First-principles data

Crystal  Space group  Method  Cell volume per atom [Å³ per atom]  experiment
Os3O6Br4  Pmmm  r2SCAN+rVV10  18.3  -
Zr4P3Te  #187  r²SCAN  20.1  -
Au4Sn  R-3m  vdW-DF-cx  18.4  -
BaTe2  P63/mmc  HSE06+D3  46.0  -
pentatungsten trisilicide  #140  r²SCAN  14.5  -
Zr6NbS8 (zirconium niobium sulfide)  #187  r²SCAN  18.6  -
NaIrSe2  R-3m  r2SCAN+rVV10  20.1  -
BiScSe2  R-3m  r2SCAN+rVV10  27.2  -
palladium diarsenide  #15  r²SCAN  19.9  PdAs2 (Pa-3): volume = 17.87 Å³/atom (diffraction)
Sc5Si2S3  Pmmn  r²SCAN  17.9  -
Ba-La-Tl-Pb compound Ba3LaTl2Pb6  #164  vdW-DF-cx  34.5  -
Ti-Ta-Co-Ni compound TiTaCoNi  #216  r²SCAN  13.9  -
Cs2TlCdGaTe4  P212121  HSE06  41.5  -
AgFePtO4 (silver iron platinum oxide)  #10  r2SCAN+U  14.3  -
Zn3SeS2  Cc  r²SCAN  20.6  -
Bi2Se2S  #166  HSE06+D3  26.3  -
TaV2O6  P42/mnm  r2SCAN+U  10.6  -
Li8(NO3)6(O2)  C2/c  r2SCAN+rVV10  9.2  -
Mn-Fe-Ag compound Mn2FeAg2  #129  r²SCAN  15.1  -
NiZnSi (nickel zinc silicide)  #129  r²SCAN  13.7  -
BaNi2P8  Fm-3m  r²SCAN  19.2  -
TaRuOsIn  F-43m  r2SCAN+rVV10  15.9  -
Zn2Be3Si5N10  #7  HSE06  9.1  -
tetragonal tungsten disilicide  -  r²SCAN  13.4  volume = 13.48 Å³/atom (diffraction)